{"formula": "Ta2NiS5", "sg": "Cmcm", "xc": "r²SCAN0", "computed band-gap energy [eV]": 1.39, "measured": "band gap 0.3 eV (single crystal, 15 K, electronic Raman scattering)"}